cubic Gd2Ge2O7: theory against experiment

### Lattice constant a
| source | value | notes |
|---|---|---|
| PBE+U | 10.13 Å | calculated |
| experiment | 9.995 Å | pyrochlore, high-pressure form |
| experiment | 9.998 Å | 295 K, powder XRD |